DFT-LDA gives Sc2YAlN4 in C2/m, No. 12 a volume of 11 Å³/atom.
MACE-MPA-0 (machine-learned potential) gives Gd2EuO3 in Imm2 a volume of 20 Å³/atom.
When Ba2CuWO6 (I4/m) is measured, the volume is 13.37 Å³/atom (diffraction). SevenNet-0 (machine-learned potential) gives Ba2CuWO6 in I4/mmm a volume of 14 Å³/atom.
r2SCAN meta-GGA gives B2 RhAl in Pm-3m, No. 221 (at 7.5 GPa) a volume of 13 Å³/atom.
PET-OMat-S (machine-learned potential) gives PbSi2 in P3m1, No. 156 a volume of 26 Å³/atom.
DFT-LDA predicts that ordered Mg0.75Zn0.25O in Pm-3m, No. 221 (-0.8% biaxial strain in the (001) plane) has a volume of 9 Å³/atom.
SevenNet-l3i5 (machine-learned potential) predicts that ZnSnO3 in R32, No. 155 (-3.6% biaxial strain in the (0001) plane) has a volume of 11 Å³/atom.
When unstrained CuCr2O4 (I41/amd) is measured, the volume is 10.10 Å³/atom (293 K, diffraction). PET-OMat-S (machine-learned potential) gives cubic CuCr2O4 (+1.5% biaxial strain in the (111) plane) a volume of 11 Å³/atom.
MACE-MPA-0+D3(BJ) (machine-learned potential) gives ordered In0.5Ga0.5N in P3m1, No. 156 (P3m1 order with 25% unlike pairs) a volume of 14 Å³/atom.
DFT-LDA predicts that 1T-LiTiSe2 in P-3m1 has a volume of 17 Å³/atom.
In the lab, Sr3Sn2O7 (Cmcm) shows a volume of 14.12 Å³/atom (diffraction). DFT (PBEsol) gives Sr3Sn2O7 in I4/mmm a volume of 14 Å³/atom.
Experimentally, unstrained ZnO (P63mc) has a volume of 11.90 Å³/atom (293 K, diffraction). rigid-ion Morse (force field) predicts that wurtzite ZnO (+3% uniaxial strain along [0001]) has a volume of 12 Å³/atom.
PET-OMAD-S (machine-learned potential) predicts that ordered Hf0.5Zr0.5S2 in P-4m2, No. 115 has a volume of 20 Å³/atom.
PW91 gives ordered Ta0.5Nb0.5P in Imm2, No. 44 a volume of 16 Å³/atom.
DFT (PBEsol) predicts that PbSnSbCl in R3m, No. 160 (+1% biaxial strain in the (0001) plane) has a volume of 30 Å³/atom.
DFT (PBEsol) predicts that SnGeSiN4 in Pm, No. 6 (+1% uniaxial strain along [100]) has a volume of 13 Å³/atom.
DFT (PBEsol) gives Ag3ClBr2 in P-6m2, No. 187 a volume of 22 Å³/atom.
Experiment gives CuAsS (Pnma) a volume of 19.35 Å³/atom (298 K, diffraction). DFT-LDA gives lautite (CuAsS) in Pnma a volume of 18 Å³/atom.
DFT (PBE) gives Pt2LiAg3H4 in C2, No. 5 a volume of 12 Å³/atom.
PET-OMAD-S (machine-learned potential) gives ordered Na0.5Li0.5S in P6_3/mmc, No. 194 (+3% biaxial strain in the (0001) plane) a volume of 20 Å³/atom.
DFT (PBE) gives LaLuY2O6 in P3m1, No. 156 (-1.5% biaxial strain in the (0001) plane) a volume of 14 Å³/atom.
DFT (PBE) gives In4NP2As in R3m, No. 160 a volume of 24 Å³/atom.
EAM (force field) predicts that WRe in Cmmm, No. 65 (-2% biaxial strain in the (100) plane) has a volume of 15 Å³/atom.
When TiSe2 (P-3m1) at ambient pressure is measured, the volume is 21.60 Å³/atom (diffraction). GFN1-xTB (tight binding) gives 1T-TiSe2 in P-3m1, No. 164 (at 2 GPa) (remark: doubtful: it relaxed to a cell whose proportions differ from the given one's by over 8%) a volume of 19 Å³/atom.
Experiment gives LaSb (Fm-3m) a volume of 34.17 Å³/atom (diffraction). AM05 gives rocksalt LaSb in Fm-3m, No. 225 a volume of 34 Å³/atom.
MACE-MPA-0 (machine-learned potential) gives SnSiC2 in P3m1 a volume of 14 Å³/atom.
As measured, unstrained FeAl (Pm-3m) has a volume of 12.32 Å³/atom (diffraction). MACE-MPA-0 (machine-learned potential) predicts that B2 FeAl (-2% uniaxial strain along [001]) has a volume of 12 Å³/atom.
PET-OMat-S (machine-learned potential) predicts that MoRu3 in P-6m2, No. 187 (-1.5% uniaxial strain along [11-20]) has a volume of 14 Å³/atom.
vdW-DF-cx predicts that MgPbO2 in P4mm (remark: doubtful: it relaxed to a cell whose proportions differ from the given one's by over 8%) has a volume of 16 Å³/atom.
DFT (PBEsol) gives ZnSiN2 in R3m (-2.4% biaxial strain in the (0001) plane) a volume of 10 Å³/atom.
SevenNet-0 (machine-learned potential) gives WReO6 in P4/mmm, No. 123 (-3.6% biaxial strain in the (001) plane) a volume of 13 Å³/atom.
DFT (PBEsol) gives HfNi4Sn in F-43m, No. 216 (-1% biaxial strain in the (001) plane) a volume of 13 Å³/atom.